Simulation summary

Q: What does HSE06 give for CdO7S2 (P-1, triclinic) (lattice fixed to that of MgS2O7)?
A: The theoretical direct gap Eg,dir is 6.702 eV.

Q: What does r2SCAN give for FeHf4Zn3 (P4/mmm, tetragonal) (↑↓↑↓ spin stacking of (100) planes)?
A: The cell volume per atom is 17.2 Å^3/atom.

Task: estimate the EAM (force field) result for MoTa3W2 (Cmmm, orthorhombic).
Answer: cell volume per atom 16.8 Å^3/atom

Task: estimate the LDA result for CoNbSi2Zr (I-4m2, tetragonal).
Answer: theoretical band-gap energy 0.00 eV

Task: estimate the r2SCAN result for GeMn7 (Fm-3m, cubic).
Answer: length of lattice vector a 7.861 Å, ρ 6.251 g cm⁻³ and mean distance to the closest neighbouring atom 2.779 Å

Task: estimate the r2SCAN result for BeCN2 (I-42d, tetragonal) ((001) in-plane biaxial strain of -0.75%).
Answer: theoretical direct gap Eg,dir 4.886 eV

Q: What does rSCAN give for Al3CuNi (Imm2, orthorhombic)?
A: The near-Fermi-level density of states (DOS, window half-width ≈ 0.2 eV) is 0.267 states/eV per atom.

Q: What does HISS give for La2WO6 (Pmn21) (-2.25% biaxial strain in the (001) plane) (remark: doubtful)?
A: The mh* (harmonic average over directions) is 2.263 m_0.

Task: estimate the PBEsol result for PbSSeZn (P63mc, hexagonal).
Answer: mh* (harmonic average over directions) 0.613 m_0

Task: estimate the PBEsol result for NV2Zr (Cmmm, orthorhombic) (at p = 5 GPa).
Answer: cell volume per atom 12.7 Å^3/atom

Q: What does PBEsol give for Ni4Pt (I4/mmm, tetragonal) (↑↓↑↓ spin stacking of (100) planes) (remark: doubtful: a label or description may not fit the structure that was computed)?
A: The ρ is 12.50 g cm⁻³ and the mean distance to the closest neighbouring atom is 2.461 Å.

Task: estimate the MGGAC result for Ge2Ni (Cmce, orthorhombic).
Answer: near-Fermi-level density of states (DOS, window half-width ≈ 0.4 eV) 0.352 states/eV per atom

Task: estimate the LDA result for Cl2HK (R-3m, rhombohedral) (remark: doubtful: it includes the strain energy of another functional's geometry).
Answer: ΔHf -1.43 eV atom⁻¹

Task: estimate the PBEsol result for MnFeCo6 (I4/mmm) (remark: doubtful).
Answer: magnetic moment per atom 0.88 μB per atom

Q: What does r2SCAN give for AuO2Pt (P2/m, monoclinic)?
A: The length of lattice vector a is 6.017 Å, the b-axis lattice constant is 3.102 Å, the lattice parameter c is 6.233 Å, the ρ is 12.44 g cm⁻³, the mean distance to the closest neighbouring atom is 2.086 Å and the lattice angle β of the conventional cell is 103.3 °.

Q: What does HSE06 give for O6Pb2SbY (Fm-3m, cubic)?
A: The ΔHf is -1.88 eV atom⁻¹.

Q: What does HSE12 give for N4UW (P4/mmm, tetragonal) ((001) in-plane biaxial strain of +0.5%)?
A: The near-Fermi-level density of states (DOS, window half-width ≈ 0.2 eV) is 0.089 states/eV per atom, the E_strain is 1.295 meV/atom and the average in-plane stress (tensile positive) is 3.894 GPa.

Task: estimate the BEEF-vdW result for Bi2MgO6 (C2/m, monoclinic) (remark: doubtful: the average over energy may be far from the value at the Fermi level itself, and can even change the other way).
Answer: near-Fermi-level density of states (DOS, window half-width ≈ 0.2 eV) 0.304 states/eV per atom

Task: estimate the PBEsol result for kesterite Cu2ZnGeS4 (I-4).
Answer: mh* (harmonic average over directions) 0.316 m_0, VRH shear modulus G 36.93 GPa, polycrystalline Young's modulus (Hill) 96.89 GPa, c11 116.2 GPa and c12 70.13 GPa

Task: estimate the PET-OMAD-S (machine-learned potential) result for ordered NaIn0.5Ga0.5Te2 (I-42m, tetragonal).
Answer: cell volume per atom 35.7 Å^3/atom

Q: What does r2SCAN give for CoRu6Si7 (P4/mmm, tetragonal)?
A: The bulk modulus is 275 GPa.

Task: estimate the PET-OMat-S (machine-learned potential) result for AgAl3Mn2 (P4/mmm, tetragonal) (-4.5% uniaxial deformation along [001], cell otherwise fixed).
Answer: E_strain 12.51 meV/atom and uniaxial stress (+ tensile, − compressive) -6.022 GPa

Task: estimate the PBEsol result for ordered Hf0.5Zr0.5O2 (P-4m2, tetragonal).
Answer: length of lattice vector a 3.569 Å, lattice parameter c 5.154 Å, ρ 8.440 g cm⁻³, mean distance to the closest neighbouring atom 2.067 Å, shortest center-to-vertex distance in the Zr coordination polyhedron 2.073 Å and distance from zirconium to the furthest atom in its first coordination sphere 2.073 Å

Task: estimate the PBEsol result for Be3Mg4S6Se (R3m, rhombohedral).
Answer: ΔHf -1.12 eV atom⁻¹

Task: estimate the PBEsol result for Al4Co5Ti (P4/mmm, tetragonal) (uniaxial strain ε = +2% along [110]).
Answer: magnetic moment per atom 0.05 μB per atom

When unstrained LaCoGe3 (I4mm) is measured, the volume is 18.67 Å³/atom (diffraction).
Task: estimate the PBEsol result for LaCoGe3 (I4mm) (-2% biaxial strain in the (001) plane).
Answer: cell volume per atom 17.6 Å^3/atom

Q: What does PET-OMat-S (machine-learned potential) give for V2PdSi2 (P4/mbm) (-2.25% biaxial strain in the (001) plane)?
A: The E_strain is 9.937 meV/atom and the average in-plane stress (tensile positive) is -5.314 GPa.

Task: estimate the r2SCAN result for CoPdSi2Sr2 (P-4m2, tetragonal).
Answer: ΔHf -0.52 eV atom⁻¹

Task: estimate the PBEsol result for InSb2Zn2 (I4/mmm, tetragonal).
Answer: near-Fermi-level density of states (DOS, window half-width ≈ 0.2 eV) 0.346 states/eV per atom

Task: estimate the r²SCAN+D3(BJ) result for Be2Br3I (Cm).
Answer: average electron effective mass 0.56 m_0

Task: estimate the BEEF-vdW result for Ag3AuCo3Rh (P-4m2, tetragonal) (lattice fixed to that of RhCo3Ag3Cu).
Answer: magnetic moment per atom 0.74 μB per atom

Q: What does PBEsol give for Nb2PbS6 (P-31m, trigonal)?
A: The c33 is 41.70 GPa, the c44 is 16.76 GPa, the Hill-averaged Poisson ratio is 0.357, the polycrystalline longitudinal sound velocity is 3.676 km/s, the vt (polycrystal) is 1.735 km/s and the Debye temperature from elastic constants is 204.6 K.